PET-OMat-S (machine-learned potential) gives wurtzite CdTe a cell volume per atom of 36.4 Å³ per atom. As measured, CdTe (F-43m) has a volume of 34.01 Å³/atom (diffraction).
RPBE predicts that cubic Li3Sb has a cell volume per atom of 18.4 Å³ per atom. Measurements on Li3Sb (Fm-3m) find a volume of 17.64 Å³/atom (diffraction).
DFT (PBE) predicts that NiCu2Al (No. 216) has a density of states within about 0.2 eV of the Fermi energy of 0.409 states/eV per atom and a mean Fermi velocity ⟨vF⟩ of 8.073 10⁵ m/s.
DFT (r2SCAN) predicts that hexagonal VB2 (at p = 5 GPa) has an in-plane ρ0 × λ (⊥ c) of 7.827 10⁻¹⁶ Ω m² and a ρλ figure of merit for c-axis transport of 6.114 10⁻¹⁶ Ω m².
DFT (PBEsol) gives B3 ZnO (+2.4% uniaxial deformation along [110]) a cell volume per atom of 11.8 Å³ per atom. In experiments on unstrained ZnO (P63mc), the volume is 11.90 Å³/atom (293 K, diffraction).
DFT (PBEsol) gives L10 PtZn (at p = 7.5 GPa) (remark: without LO-TO splitting) a highest-frequency Γ mode without LO–TO splitting of 225 1/cm.
DFT (PBEsol) predicts that rock-salt ScBi has a mass per unit volume of 8.039 g/cm3, an average distance from each atom to its closest neighbor of 2.971 angstrom, a cell length a of 5.942 angstrom and a mean Bi-site bond distance (CN = 6) of 2.971 angstrom. Experiment gives ScBi (Fm-3m) a = 5.954 Å (NaCl type, X-ray diffraction).
DFT (LDA) predicts that defect chalcopyrite HgAl2Se4 (I-4) has a bulk elastic modulus of 41 GPa. In experiments on it, the bulk modulus is 66 GPa (defect chalcopyrite).
vdW-DF predicts that AuCd-type MoPt has a calculated band gap of 0.00 eV.
DFT (r2SCAN) predicts that 211 MAX phase Ti2AlC ((0001) plane strained biaxially by +3%) has an electrical resistivity at 300 K of 13.0 μΩ·cm. Experimentally, unstrained Ti2AlC (P63/mmc) has a resistivity of 22.6 μΩ cm (298 K, electrical conductivity).
DFT (PBE) gives TiWRuCu (P4mm) a density of states within about 0.2 eV of the Fermi energy of 0.459 states/eV per atom and a mean Fermi velocity ⟨vF⟩ of 3.768 10⁵ m/s.
DFT (PBEsol) gives Ni2Ga3 (No. 164) ((0001) plane strained biaxially by -1%) a ρλ figure of merit for c-axis transport of 17.99 10⁻¹⁶ Ω m² and a ⟨σ∥⟩ (tension positive) of -3.142 GPa.
DFT (r2SCAN) predicts that TiTaN2 (P-6m2) has a softest optical mode frequency at q = 0 (negative if unstable) of 173.0 1/cm, a ρab (phonon-limited, 300 K) of 49.30 μΩ·cm, a phonon-limited resistivity along the c axis at 300 K of 19.68 μΩ·cm, a λep of 0.604 and an electron mean free path λ (300 K) of 4.202 nm.
DFT (PBEsol) gives TiCuAl2 (P4/mmm) an elastic modulus C13 of 101.1 GPa, an elastic modulus C33 of 173.1 GPa, an elastic modulus C44 of 112.2 GPa, a Drude ħω_p (rms average over x, y and z) of 4.686 eV, an intraband plasma energy for polarisation parallel to the basal plane of 4.990 eV and an unscreened plasma frequency along c of 4.011 eV.
HSEsol predicts that cuprite Cu2O ((001) plane strained biaxially by -0.5%) has a calculated band gap of 2.07 eV. Measurements on unstrained Cu2O (cuprite, Pn-3m) find a band gap of 2.1 eV.
MACE-MPA-0 (machine-learned potential) predicts that CaGe2 (No. 139) has a cell volume per atom of 25.0 Å³ per atom.